tetragonal Hf₄GaSi (I422) | PBEsol | near-Fermi-level density of states (DOS, window half-width ≈ 0.2 eV): 0.715 states/eV per atom | polycrystalline shear modulus in the Voigt-Reuss-Hill approximation: 87.50 GPa | E_Hill: 216.4 GPa | c11: 226.8 GPa | c12: 90.88 GPa | c13: 84.58 GPa
Au2ZnSb (R3m) | HSE06 | volume per atom: 20.8 Å³/atom
HgIn2Te4 (P-42m) | HSE12 | volume per atom: 35.9 Å³/atom [experimental value: HgIn2Te4 (I-4): volume 33.81 Å³/atom (diffraction)]
hexagonal Hf₂TiMnAl₃ (P6mm), +2% uniaxial strain along [11-20] | HSE06 (remark: doubtful) | theoretical E_g: 0.00 eV